Computed values

At the HSE06 hybrid DFT level, LiBiBr$_6$ (space group R$\bar{3}$) shows a theoretical energy gap of 0.66 eV. At the r2SCAN+rVV10 level, Al2BiO6Sb (space group Pcc2) shows a volume per atom of 12.8 Å³/atom. At the r2SCAN+rVV10 level, LiMgAs (space group P4/nmm) shows a volume per atom of 19.8 Å³/atom. According to r2SCAN meta-GGA, UPt$_2$Cd$_2$ (space group I4/mmm) has a volume per atom of 19.7 Å³/atom. At the DFT (PBE) level, Sc2TiPdPt4 (space group P4/mmm) shows an energy of the lowest non-ferromagnetic order relative to the ferromagnetic state of -1 meV per magnetic atom. According to r2SCAN meta-GGA, Na$_2$PdC$_2$ (space group Pnnm) has a heat of formation of -0.02 eV atom⁻¹. According to r2SCAN+rVV10, LiPdPtZn (space group I4/mmm) has a theoretical energy gap of 0.00 eV. At the r2SCAN meta-GGA level, ThCoNi4 (space group Amm2) shows a heat of formation of -0.27 eV atom⁻¹. According to r2SCAN meta-GGA, K$_5$CuO$_2$I$_2$ (space group Pbam) has a volume per atom of 27.2 Å³/atom. At the r2SCAN meta-GGA level, Na$_2$In$_3$ (space group P4$_1$32) shows a heat of formation of -0.15 eV atom⁻¹. At the r2SCAN+rVV10 level, N3S3Cl3 (space group P21/m) shows a heat of formation of 0.19 eV atom⁻¹. At the HSE06 hybrid DFT level, K$_2$W$_3$Mo$_3$Se$_6$ (space group P$\bar{6}$) shows a theoretical E$_g$^dir of 0.67 eV. According to HSE06 hybrid DFT, Ho$_2$SeS$_2$ (space group C2) (remark: 4f levels left out) has a theoretical energy gap of 3.08 eV. According to HSE06 hybrid DFT, Pb$_2$InF$_7$ (space group Cm) has a theoretical energy gap of 5.02 eV. At the r2SCAN0 level, CsRbMg$_2$F$_6$ (space group Fm$\bar{3}$m) shows a heat of formation of -3.56 eV atom⁻¹. At the r2SCAN+rVV10 level, SrAg$_2$SiS$_4$ (space group I$\bar{4}$2m) (gap: HSE06, wavelength: 589, thickness: 500) shows a theoretical Kane energy at the minimum direct band gap of 0.00 eV. According to DD-r2SCANH with spin-orbit coupling, Na$_2$CdSe$_2$ (space group Cmc2$_1$) has a theoretical energy gap of 2.79 eV. At the HSE06 hybrid DFT level, ThGeO$_4$ (space group I4$_1$/amd) shows a theoretical energy gap of 5.77 eV. According to r2SCAN meta-GGA, Zr$_4$CoP (space group P4/mcc) has a volume per atom of 18.6 Å³/atom. At the r2SCAN meta-GGA level, AgTcO(PO$_4$) (space group C2/c) shows a ρ of 5.49 g/cm3, a decomposition energy (negative if stable) of 18 meV/atom and a crystal binding energy relative to isolated atoms of 5.04 eV atom⁻¹. According to HSE06 hybrid DFT, Li$_2$AlMoO$_4$ (space group R$\bar{3}$m) has a volume per atom of 8.4 Å³/atom. According to LAK, Mg$_2$BeP$_2$ (space group P$\bar{4}$m2) has a volume per atom of 18.3 Å³/atom. According to r2SCAN+D4, La2TeI4 (space group P21/m) has a volume per atom of 40.5 Å³/atom. When BaCu2S2 (Pnma) is measured, the volume is 19.51 Å³/atom (diffraction). According to r2SCAN+rVV10, tetragonal BaCu$_2$S$_2$ has a volume per atom of 18.8 Å³/atom. According to r2SCAN meta-GGA, NaMn4O8 (space group C2/m) has a heat of formation of -2.02 eV atom⁻¹. According to r2SCAN meta-GGA, Y$_3$Fe$_4$S$_8$ (space group C2) has a ρ of 4.27 g/cm3, a decomposition energy (negative if stable) of 161 meV/atom and a crystal binding energy relative to isolated atoms of 4.94 eV atom⁻¹. Experimentally, La2CoO4 (Cmce) has a Néel temperature of 274.7 K (single crystal, neutron diffraction). According to r2SCAN linear response, Monte Carlo, orthorhombic La$_2$CoO$_4$ has an antiferromagnetic ordering temperature T_N from linear-response exchange parameters of 165 K. At the r2SCAN meta-GGA level, GdRh$_4$B (space group P6/mmm) shows a volume per atom of 15.1 Å³/atom. At the r2SCAN+rVV10 level, BaBiBS$_4$ (space group P2$_1$/m) shows a ρ of 5.11 g/cm3, a decomposition energy (negative if stable) of 51 meV/atom and a crystal binding energy relative to isolated atoms of 4.41 eV atom⁻¹. At the r2SCAN+rVV10 level, TlAgPdBr6 (space group R3) shows a volume per atom of 27.3 Å³/atom. According to r2SCAN+U, NaV$_4$O$_{10}$ (space group Pna2$_1$) has a volume per atom of 10.7 Å³/atom. At the HSE06 hybrid DFT level, Na$_2$ReO$_4$Cl (space group P$\bar{4}$) shows a theoretical energy gap of 4.37 eV.